First-principles data

* γ-Ge3N4 (space group Fd-3m): PBE+D3(BJ) V/N 10 A^3/atom
* VTaN₂ (space group P6̄, hexagonal), at a pressure of 3 GPa: LDA V/N 10 A^3/atom
* CdAl2SnO6 (space group P-3m1): LDA V/N 11 A^3/atom
* Ni₂GeSi (space group Pmm2, orthorhombic), ε_[100] = +1.5%, uniaxial: MACE-MPA-0 (machine-learned potential) V/N 12 A^3/atom
* AsSbSeTe₂ (space group R3m, rhombohedral): optB88-vdW V/N 30 A^3/atom
* CsCu2Br3 (space group Cmcm), at 1 GPa: PET-OMAD-S (machine-learned potential) V/N 26 A^3/atom; vs lab value: CsCu2Br3 (Cmcm) at ambient pressure: volume = 29.52 Å³/atom (diffraction)
* AuLiSb (space group P4/nmm, tetragonal), -1% isotropic strain within the (100) plane: MACE-MPA-0 (machine-learned potential) V/N 23 A^3/atom
* NiPtIr₂Si₄ (space group Pm, monoclinic), -1.6% isotropic strain within the (100) plane: PET-OMAD-S (machine-learned potential) V/N 14 A^3/atom
* Pd (space group I4/mmm, tetragonal): EAM (force field) (remark: doubtful: it relaxed to a cell whose proportions differ from the given one's by over 8%) V/N 15 A^3/atom; vs lab value: Pd (Fm-3m): volume = 14.71 Å³/atom (diffraction)
* Cu₅Gd (space group P6/mmm, hexagonal): MACE-MPA-0 (machine-learned potential) V/N 15 A^3/atom; vs lab value: volume = 14.93 Å³/atom (diffraction)
* PbAlY (space group Cmcm, orthorhombic): SevenNet-l3i5 (machine-learned potential) (remark: doubtful: it relaxed to a cell whose proportions differ from the given one's by over 8%) V/N 26 A^3/atom
* NiCoW₂ (space group P4/mmm, tetragonal): MACE-MPA-0 (machine-learned potential) (remark: not the ground state) V/N 13 A^3/atom
* cubic perovskite ZrSrO₃, at a pressure of 4.5 GPa: r2SCAN V/N 14 A^3/atom; vs lab value: ZrSrO3 (Pnma) at ambient pressure: volume = 13.79 Å³/atom (diffraction)
* Nb2CN (space group R-3m), -1.5% biaxial strain in the (0001) plane: SevenNet-l3i5 (machine-learned potential) V/N 11 A^3/atom
* LiBiGe2P4 (space group I-4): PET-OMat-S (machine-learned potential) V/N 23 A^3/atom
* Pb2WMoO8 (space group I-4): PET-OMat-S (machine-learned potential) V/N 16 A^3/atom
* B1 RbBr: revTPSS V/N 43 A^3/atom; vs lab value: volume = 40.65 Å³/atom (diffraction)
* Rh: AM05 V/N 13 A^3/atom; vs lab value: volume = 13.75 Å³/atom (diffraction)
* In₈P₇As (space group Fmm2, orthorhombic), +2% isotropic strain within the (001) plane: GFN1-xTB (tight binding) V/N 27 A^3/atom
* SiGe (space group R3m, rhombohedral): PBEsol V/N 21 A^3/atom
* SnS2 (space group Fd-3m), +1.6% uniaxial strain along [111]: PBEsol V/N 23 A^3/atom
* YSc2Ga2N5 (space group Imm2), +0.8% uniaxial strain along [001]: LDA V/N 11 A^3/atom
* Al₂BiLaO₆ (space group P4/mmm, tetragonal): RPBE V/N 11 A^3/atom
* AlGaP₂ (space group P3m1, trigonal), at a pressure of 10 GPa: GFN1-xTB (tight binding) V/N 20 A^3/atom
* Sc₂YLaO₆ (space group R32, rhombohedral), at a pressure of 8 GPa: PBE V/N 12 A^3/atom
* KPrH2 (space group P-3m1): r2SCAN (remark: doubtful) V/N 19 A^3/atom
* TaZr₂TiSi₄ (space group Pmm2, orthorhombic), ε_[010] = +2.4%, uniaxial: PET-OMAD-S (machine-learned potential) V/N 16 A^3/atom
* AuHf₂ (space group I4/mmm, tetragonal): PBEsol V/N 20 A^3/atom; vs lab value: volume = 20.19 Å³/atom (diffraction)
* Co2NiSn (space group Fm-3m): PBEsol V/N 12 A^3/atom
* TiHfSn₂O₆ (space group Amm2, orthorhombic), ε_[001] = +2.4%, uniaxial: PET-MAD-S 1.6 (machine-learned potential) V/N 14 A^3/atom
* TiSi₂O₆ (space group C2, monoclinic): rigid-ion Morse (force field) V/N 14 A^3/atom
* Ga₃Sb₂PAs₄ (space group R3m, rhombohedral): PBE+D3(BJ) V/N 26 A^3/atom